CoNiSi$_{2}$ (space group Pmc2$_{1}$) (under biaxial strain of -1.6% in the (001) plane) was studied in GFN1-xTB (tight binding), where its cell volume per atom equals 12.8 A^3/atom. KAgSnF$_{6}$ (space group F-43m) was studied in PBE+D3(BJ), where its ν$_{VRH}$ equals 0.416, its v$_{L}$ (polycrystal) equals 3.556 km/s, its transverse wave speed c$_{T}$ in a polycrystalline solid equals 1.351 km/s and its Debye temperature derived from elastic moduli equals 170.1 K. Lu$_{2}$Ge$_{2}$O$_{5}$ (space group P-3m1) (under an applied pressure of 6 GPa) was studied in PBE (remark: doubtful), where its m$_{h}$* (harmonic average over directions) equals 1.509 m_0. β-tin was studied in GFN1-xTB (tight binding) (remark: without LO-TO splitting), where its maximum zone-center phonon frequency (no LO-TO splitting) equals 207 cm⁻¹. Experimentally, it has a highest zone-centre phonon of 125.1 cm⁻¹ (beta-Sn, body-centred tetragonal, 300 K, Raman scattering). ZnSiBi$_{2}$ (space group R3m) was studied in revPBE, where its density of states within about 0.2 eV of the Fermi energy equals 0.260 states/eV per atom and its Fermi-surface average of v$_{F}$ equals 4.852 10⁵ m/s. Hg$_{5}$S$_{4}$Se (space group I-4m2) was studied in PBEsol, where its Hill-averaged shear modulus G$_{H}$ equals 15.21 GPa, its Hill Young's modulus E$_{H}$ equals 41.98 GPa, its single-crystal elastic constant C11 equals 85.26 GPa, its single-crystal elastic constant C12 equals 37.09 GPa, its single-crystal elastic constant C13 equals 52.69 GPa and its single-crystal elastic constant C33 equals 68.16 GPa. Within PBEsol, α-quartz silica (remark: doubtful) is found to have a ν$_{VRH}$ of 0.060. Measurements on SiO2 (P3221) find a Poisson's ratio of 0.08 (quartz). GaSBr (space group Pmmn) (-1.2% [010] uniaxial strain) was studied in PBE+D3(BJ) (remark: without LO-TO splitting), where its maximum zone-center phonon frequency (no LO-TO splitting) equals 350 cm⁻¹. WTaSeTe$_{3}$ (space group Pm) was studied in PBE+D3(BJ), where its mean bond length between the Ta site and its 8 nearest neighbours equals 2.804 Å. In$_{2}$Ga$_{3}$Al$_{3}$N$_{8}$ (space group Pm) (under biaxial strain of -1% in the (100) plane) was studied in PBEsol, where its energy relative to the unstrained structure equals 2.377 meV atom⁻¹ and its mean biaxial stress (tension positive) equals -3.079 GPa. A freestanding sheet of GeBi$_{2}$Te$_{4}$ (strained +1.6% along both in-plane axes) was studied in r2SCAN (remark: doubtful), where its ionization potential (IP) equals 5.50 eV. GST124 (space group R3m) was studied in PET-OMAD-S (machine-learned potential) (remark: doubtful: it includes the strain energy of another functional's geometry), where its E$_{form}$ equals -0.11 eV atom⁻¹. In the lab, GeSb2Te4 (phase not stated) shows a formation enthalpy of -92 kJ/mol.